Simulation summary

Measurements on V2O5 (Pmmn) find a volume of 12.91 Å³/atom (diffraction). We ran r2SCAN+rVV10 on alpha-V2O5 in Pmmn and found that its volume is 12.3 Å³ per atom.
We ran r2SCAN+rVV10 on Ca4Bi6O13 in Amm2 and found that its formation energy is -2.04 eV per atom.
When NiAuSn2 in P-3m1 is calculated with the Boltzmann equation for a metal (r2SCAN, scaled by Ziman's formula, with PBEsol's spin-orbit correction), the phonon-limited resistivity at 77 K by Ziman's formula in r2SCAN, with any correction for spin-orbit coupling is 2.28 μΩ cm.
When Co4Pd3 (105) in I4/mmm is calculated with DFT (r2SCAN), the surface energy is 1.87 J/m².